At the r²SCAN level, tetragonal intermetallic MnAl₂ in No. 139 (spin-paired calculation) shows an E_f of -0.06 eV per atom.
At the r²SCAN+U level, triclinic V₇Ni₈BiSr₂Ba₂O₃₂ in No. 1 shows an E_f of -2.18 eV per atom.
According to r²SCAN, LiTa3O8 in P21/c has an E_f of -3.04 eV per atom.
According to r²SCAN, tetragonal cesium zirconium aluminum antimonide (Cs₂Zr₁₁Al₃Sb₂) in No. 139 has an E_f of -0.37 eV per atom.
At the r²SCAN level, Ni3RhPt2 in P2/m shows an E_f of -0.07 eV per atom.
According to r²SCAN, rhombohedral Mg₈PbSi₇F₄₈ in No. 148 has an E_f of -3.50 eV per atom.
According to r²SCAN+rVV10, trigonal Sc₃SbTe₃ in No. 147 has an E_f of -1.35 eV per atom.
According to r²SCAN, monoclinic copper germanide (Cu₈Ge₃) in No. 12 has an E_f of 0.06 eV per atom.
According to r²SCAN, trigonal intermetallic TaPt₉In₂ in No. 164 has an E_f of -0.58 eV per atom.
According to r²SCAN+rVV10, monoclinic intermetallic BaRhPdBi₂ in No. 11 has an E_f of -0.62 eV per atom.
At the r²SCAN level, FePtB in Cmcm shows an E_f of -0.20 eV per atom.
According to r²SCAN+rVV10, hexagonal zirconium disulfide in No. 194 has an E_f of -1.59 eV per atom. In the lab, ZrS2 (P-3m1) shows a formation enthalpy of -573 kJ/mol (powder, assessed value from the OECD NEA thermochemical review).
At the r²SCAN level, orthorhombic Na₂La₂AgB₃O₉ in No. 46 shows an E_f of -2.68 eV per atom.
At the r²SCAN level, triclinic potassium manganese sulfide (KMnS₂) in No. 2 shows an E_f of -1.19 eV per atom.
According to r²SCAN, tetragonal intermetallic SrThPd₆ in No. 123 has an E_f of -0.69 eV per atom.
According to r²SCAN+rVV10, rhombohedral In₂TeSe in No. 160 has an E_f of -0.53 eV per atom.
According to GGA-PBEsol, rhombohedral lithium hafnium nitride (Li₂Hf₃N₄) in No. 166 has an E_f of -1.53 eV per atom.
At the r²SCAN level, orthorhombic cobalt nickel arsenide (CoNi₃As₄) in No. 51 shows an E_f of -0.26 eV per atom.
According to r²SCAN, monoclinic Sn₁₄RhMg₈BiO₄₀ in No. 6 has an E_f of -2.00 eV per atom.
According to r²SCAN, Cs2BaZn4Ga4Sb8O32 in P-4 has an E_f of -1.79 eV per atom.
According to r²SCAN, rhombohedral intermetallic Ru₃Be in No. 166 has an E_f of 0.05 eV per atom.
According to r²SCAN+U, triclinic Li₁₆Ni₄CrO₃₂P₇ in No. 1 has an E_f of -2.38 eV per atom.
At the r²SCAN level, NaMgSbO4 in I-42d shows an E_f of -2.06 eV per atom.
At the r²SCAN level, Sn2GeO6 in Pbcn shows an E_f of -1.81 eV per atom.